- Sc2ZrN3 (space group Immm), -0.5% uniaxial strain along [010]: LDA D(E) averaged from about 0.2 eV below to about 0.2 eV above EF 0.180 states/eV per atom, elastic strain energy 0.411 meV/atom, uniaxial stress (tension positive) -2.487 GPa
- Li4HF3 (space group Pm-3m), +0.75% shear strain between [110] and [001]: r2SCAN+D4 static k value 9.0
- Mg2ZrRh4Ge (space group P4/mmm): r2SCAN+SOC D(E) averaged from about 0.2 eV below to about 0.2 eV above EF 0.254 states/eV per atom
- ordered Ge0.5Si0.5C (space group P-4m2), at 10 GPa: GLLB-SC calculated minimum direct energy gap 2.895 eV
- B19 TiAu martensite, +1% biaxial strain in the (001) plane: HSE06 spin polarization near the Fermi level -20.68 %, largest single-site spin moment (m_max) 1.122 Bohr magnetons, elastic strain energy 2.450 meV/atom, mean biaxial stress (tension positive) 2.077 GPa [lab value: TiAu (Pmma): ordered moment = 0.15 μB (for Ti, at 2 K, by neutron diffraction, on a polycrystal)]
- Sr2CuZnO4 (space group P4/mmm): PBEsol D(E) averaged from about 0.2 eV below to about 0.2 eV above EF 0.084 states/eV per atom, shear modulus (VRH average) 29.64 GPa, E_VRH 78.95 GPa, elastic stiffness constant C11 182.7 GPa, elastic stiffness constant C12 50.57 GPa, elastic stiffness constant C13 31.66 GPa
- Cd4ZnSeTe4 (space group I-4m2): vdW-DF E_form -0.46 eV per atom
- SrScCuTe3 (space group Cmcm): PBEsol E_form -1.12 eV per atom
- MgSc3Ru2 (space group P4/mmm): r²SCAN phonon contribution to the basal-plane electrical resistivity at room temperature 13.41 micro-ohm cm, c-axis electron-phonon resistivity at room temperature 10.24 micro-ohm cm, electron-phonon coupling parameter 0.239, mean free path le of conduction electrons at room temperature 11.05 nm
- ordered Si0.5Ge0.5 (space group C2/m), at 2 GPa: r²SCAN cell parameter a 12.91 angstrom, b-axis length 3.897 angstrom, lattice parameter c 6.740 angstrom, theoretical density 4.006 g/cc, mean nearest-neighbour (NN) spacing 2.359 angstrom, mean bond length between the Si site and its 4 nearest neighbours 2.367 angstrom
- BeZnPb2N4 (space group I-4): PBEsol cell volume per atom 13.1 Å3/atom
- SmOsGe3 (space group I4mm), on the lattice of LaOsGe3: HSE06 net magnetic moment μ 1.14 μB per atom
- Mn2FeRu (space group Pmm2), at 4 GPa: PBEsol (remark: without LO-TO splitting) ω_max(Γ) 292 1/cm
- Nb5Mn (space group Cmmm): PBEsol compression modulus 196 GPa
- Ba2AgCuBi2 (space group P-6m2): HSE06 cell volume per atom 32.5 Å3/atom
- AuBSe2 (space group I-42d): PBEsol (remark: without LO-TO splitting) ω_max(Γ) 556 1/cm